First-principles data

GGA-PBE predicts that ordered MgS0.5Se0.25Te0.25 (P3m1) (biaxially strained by -1.5% in the (0001) plane) has a volume of 26.1 Å^3/atom.
Experimentally, Y (P63/mmc) has a volume of 33.01 Å³/atom (diffraction). GGA-PBEsol gives hcp yttrium a volume of 31.3 Å^3/atom.
GGA-PBEsol predicts that FeVAs2 (Pmn21) has a volume of 14.2 Å^3/atom.
GGA-PBEsol gives KTl2Bi (Fm-3m) a volume of 31.8 Å^3/atom.
In the lab, unstrained SiC (P3m1) shows a volume of 10.35 Å³/atom (diffraction). GGA-PBEsol gives 21R-SiC (R3m) (-0.5% uniaxial strain along [0001]) a volume of 10.3 Å^3/atom.
GGA-PBEsol gives AuAsO2 (R-3m) a volume of 14.2 Å^3/atom.
SevenNet-0 (machine-learned potential) predicts that TiVO4 (Pmc21) has a volume of 16.9 Å^3/atom.
Experimentally, Cu2HgSnSe4 (I-42m) has a volume of 24.25 Å³/atom (diffraction). GGA-PBE predicts that stannite-type Cu2HgSnSe4 has a volume of 25.6 Å^3/atom.
Measurements on NiSi (Pnma) find a volume of 12.10 Å³/atom (diffraction). r²SCAN predicts that nickel monosilicide (NiSi) (Fm-3m) has a volume of 13.0 Å^3/atom.
GGA-PBEsol gives TiCo6Ge6 (P6/mmm) a volume of 12.5 Å^3/atom.
GGA-PBEsol predicts that ordered Zr0.6Hf0.4O2 (C2/m) has a volume of 10.7 Å^3/atom.
PBE+D3(BJ) gives WSeTe (R3m) a volume of 21.9 Å^3/atom.
When unstrained SnSe2 (P-3m1) is measured, the volume is 25.73 Å³/atom (diffraction). PET-OMat-S+D3(BJ) (machine-learned potential) gives 1T-stannic selenide (P-3m1) (-2.25% uniaxial strain parallel to [1-100]) a volume of 25.5 Å^3/atom.
GGA-PBEsol gives La2MnFeO6 (R-3) (+2% uniaxial strain parallel to [0001]) (remark: not the ground state) a volume of 11.7 Å^3/atom.
r²SCAN gives Ge3Si8C (Cm) (-4.5% uniaxial strain along [100]) a volume of 19.4 Å^3/atom.
In the lab, unstrained Cu3Sn (Pmmn) shows a volume of 14.05 Å³/atom (diffraction). GGA-PBEsol gives ε-Cu3Sn (Pmmn) (-3% uniaxial strain parallel to [001]) a volume of 13.8 Å^3/atom.
GGA-PBE gives Ni3Cu2Al5 (P4/mmm) (-3% uniaxial strain along [110]) a volume of 12.4 Å^3/atom.
When unstrained MoN (P63mc) is measured, the volume is 10.01 Å³/atom (diffraction). PET-OMAD-S (machine-learned potential) predicts that δ3-molybdenum mononitride (biaxially strained by -2% in the (0001) plane) has a volume of 9.6 Å^3/atom.
GGA-PBEsol predicts that LiLaZn4Ge4 (P4mm) (-3% uniaxial strain parallel to [110]) has a volume of 18.6 Å^3/atom.
PBE+D3(BJ) predicts that ordered W0.5Mo0.5Se2 (Pmma) (biaxially strained by +3% in the (100) plane) has a volume of 20.8 Å^3/atom.
In experiments on AgCrSe2 (R3m), the volume is 20.74 Å³/atom (300 K, diffraction). GGA-PBE gives AgCrSe2 (R3m) a volume of 21.4 Å^3/atom.
MACE-MPA-0 (machine-learned potential) predicts that Al2Rh (P4/mmm) has a volume of 16.8 Å^3/atom.
Experimentally, CO2 (Pa-3) has a volume of 14.82 Å³/atom (150 K, diffraction). PET-OMat-S (machine-learned potential) gives CO2 (C2/c) a volume of 8.0 Å^3/atom.
SCAN gives ordered Al0.5Ga0.5Sb (P-4m2) a volume of 28.8 Å^3/atom.
GGA-PBEsol gives ScBiMn2O6 (R3) a volume of 11.4 Å^3/atom.
GGA-PBEsol predicts that Zr2TiC (P63/mmc) has a volume of 16.9 Å^3/atom.
When CV2 (Pbcn) is measured, the volume is 10.99 Å³/atom (diffraction). GGA-PBE gives CV2 (P-3m1) a volume of 10.9 Å^3/atom.
In the lab, CdTe (F-43m) shows a volume of 34.01 Å³/atom (diffraction). PET-OMat-S (machine-learned potential) predicts that cadmium(II) telluride (CdTe) has a volume of 36.4 Å^3/atom.
r²SCAN predicts that TiCSi2O8 (C2) has a volume of 12.0 Å^3/atom.
GGA-PBEsol predicts that Al3PAs2 (Imm2) has a volume of 22.0 Å^3/atom.
SevenNet-l3i5 (machine-learned potential) predicts that ordered Sn1.5Ge1.5P4 (R3) has a volume of 22.1 Å^3/atom.
Measurements on La2CuO4 (Cmce) find a volume of 13.63 Å³/atom (diffraction). LDA gives T-lanthanum copper oxide (I4/mmm) a volume of 13.6 Å^3/atom.